DFT results

[r2SCAN+rVV10] Tl4GeS4 in #9 (remark: without LO-TO splitting): highest optical phonon frequency at Γ = 377 cm^-1
[r2SCAN meta-GGA] ordered Ga0.5Al0.5O in #166 (remark: without LO-TO splitting): highest optical phonon frequency at Γ = 726 cm^-1
[r2SCAN meta-GGA] RbEuO2 in #166 (remark: without LO-TO splitting): highest optical phonon frequency at Γ = 441 cm^-1
[r2SCAN meta-GGA] ordered Ba1.5Ca0.5GeO4 in #164 (remark: has imaginary modes; without LO-TO splitting): highest optical phonon frequency at Γ = 823 cm^-1
[r2SCAN+rVV10] BaLaAgTe2S in Cmcm (remark: without LO-TO splitting): highest optical phonon frequency at Γ = 246 cm^-1
[r2SCAN meta-GGA] Sr3MoN4 in #15 (remark: without LO-TO splitting): highest optical phonon frequency at Γ = 870 cm^-1
[r2SCAN meta-GGA] Mn3Co8Si5 in #221 (remark: without LO-TO splitting): highest optical phonon frequency at Γ = 406 cm^-1
[r2SCAN+rVV10] InAsSe3 in #12 (remark: without LO-TO splitting): highest optical phonon frequency at Γ = 284 cm^-1
[r2SCAN+U] LaCrO4 (lanthanum chromate(V)) in #141 (remark: without LO-TO splitting): highest optical phonon frequency at Γ = 867 cm^-1
[PBEsol+U] ZnVO3 in #63 (remark: without LO-TO splitting): highest optical phonon frequency at Γ = 970 cm^-1
[r2SCAN meta-GGA] L12 Pt3Zn in #221 (remark: without LO-TO splitting): highest optical phonon frequency at Γ = 194 cm^-1
[r2SCAN+U] Mg6MnVO8 in P4/mmm (remark: without LO-TO splitting): highest optical phonon frequency at Γ = 631 cm^-1
[r2SCAN+U] Ba2VOF6 in #9 (remark: without LO-TO splitting): highest optical phonon frequency at Γ = 993 cm^-1
[r2SCAN+rVV10] Au2In2Se3S in C2 (remark: without LO-TO splitting): highest optical phonon frequency at Γ = 337 cm^-1
[r2SCAN+rVV10] beta-indium monoselenide in #194 (remark: without LO-TO splitting): highest optical phonon frequency at Γ = 228 cm^-1 [experiment: highest zone-centre phonon 227 cm⁻¹ (micro-Raman at room temperature)]
[r2SCAN meta-GGA] Zr2Co2In in P4/mbm (remark: without LO-TO splitting): highest optical phonon frequency at Γ = 261 cm^-1
[r2SCAN meta-GGA] AgCuGa2O4 in #187 (remark: without LO-TO splitting): highest optical phonon frequency at Γ = 741 cm^-1
[r2SCAN+U] FeAlF5 in #71 (remark: without LO-TO splitting): highest optical phonon frequency at Γ = 708 cm^-1
[r2SCAN meta-GGA] Sr3W2O9 in #15 (remark: without LO-TO splitting): highest optical phonon frequency at Γ = 895 cm^-1
[r2SCAN meta-GGA] SrS3 in P-421m (remark: without LO-TO splitting): highest optical phonon frequency at Γ = 465 cm^-1
[r2SCAN+U] CaLaCoNbO6 in #7 (remark: without LO-TO splitting): highest optical phonon frequency at Γ = 748 cm^-1
[r2SCAN+rVV10] KLaS2 (potassium lanthanum sulfide) in #166 (remark: without LO-TO splitting): highest optical phonon frequency at Γ = 246 cm^-1
[r2SCAN+U] TiVF6 in #225 (remark: has imaginary modes; without LO-TO splitting): highest optical phonon frequency at Γ = 556 cm^-1
[r2SCAN+rVV10] chalcopyrite CdSnSb2 (remark: without LO-TO splitting): highest optical phonon frequency at Γ = 183 cm^-1